Computed values

Task: estimate the GGA-PBEsol result for K$_4$AgAuSbAs (Cm, monoclinic).
Answer: directionally averaged hole effective mass (harmonic mean) 1.393 m_0

Q: What does r²SCAN give for Sc$_4$Al$_3$N$_7$ (R-3m, rhombohedral) (ε$_{biax}$ = -3% in the (0001) plane)?
A: The perpendicular strain ε$_⊥$ along the (0001) normal is 1.068 %.

Task: estimate the GGA-PBE result for FeCo2B (Pnma).
Answer: E$_{form}$ -0.22 eV/atom

Task: estimate the GGA-PBE result for a sheet of BiI3 (remark: without LO-TO splitting).
Answer: ω$_{max}$(Γ) 142 cm^-1

Task: estimate the PBEsol+D3 result for MgCdZn$_2$O$_4$ (P1, triclinic) (P1 ordering, 47% unlike pairs) (remark: doubtful: it includes the strain energy of another functional's geometry).
Answer: energy difference ΔE with respect to the Cm ordered configuration -7.466 meV per atom

Task: estimate the HSE result for SnHfO$_4$ (Cmmm, orthorhombic) (in the unit cell of SnGeO$_4$).
Answer: computed energy band gap 4.81 eV

Task: estimate the r²SCAN result for Cu$_2$InGaO$_4$ (Imm2, orthorhombic) (remark: doubtful).
Answer: directionally averaged hole effective mass (harmonic mean) 3.082 m_0

Task: estimate the GGA-PBEsol result for PdPtCl$_4$ (Pc, monoclinic).
Answer: mass density 5.080 g cm⁻³, average nearest-neighbor distance 2.290 angstrom, length of lattice vector a 5.693 angstrom, lattice parameter b 8.314 angstrom, c-axis length 6.222 angstrom and interaxial angle β in the conventional cell 100.2 deg

Task: estimate the HSE result for 2H-SnS2 (P-3m1) (-3.6% biaxial strain in the (0001) plane, other dimensions held).
Answer: computed energy band gap 2.10 eV
When SnS2 (P-3m1) is measured, the band gap is 2.2 eV (n-type).

Task: estimate the r²SCAN result for In$_3$Sb$_2$As (P3m1, trigonal).
Answer: volume 33.0 Å3/atom

Q: What does PBE+D3(BJ) give for Sn3Ge3N8 (C2) (+0.5% uniaxial strain along [100])?
A: The computed minimum direct band gap is 0.648 eV.

Task: estimate the GGA-PBE result for Hf$_2$ZrCN$_2$ (C2, monoclinic) (C2-ordered).
Answer: E$_{form}$ -1.56 eV/atom

Task: estimate the PET-MAD-S 1.6 (machine-learned potential) result for TaNb$_3$Si$_3$Ge (Pm, monoclinic).
Answer: volume 16.3 Å3/atom

Task: estimate the GGA-PBEsol result for germanium-I (remark: doubtful).
Answer: DOS within ~0.2 eV of E$_F$ 0.018 states/eV per atom

Q: What does revPBE give for Al (Fm-3m)?
A: The volume is 16.7 Å3/atom.
Experiment gives it a volume of 16.41 Å³/atom (diffraction).

Task: estimate the PET-OMAD-S (machine-learned potential) result for NbSi7C8 (P3m1).
Answer: volume 10.8 Å3/atom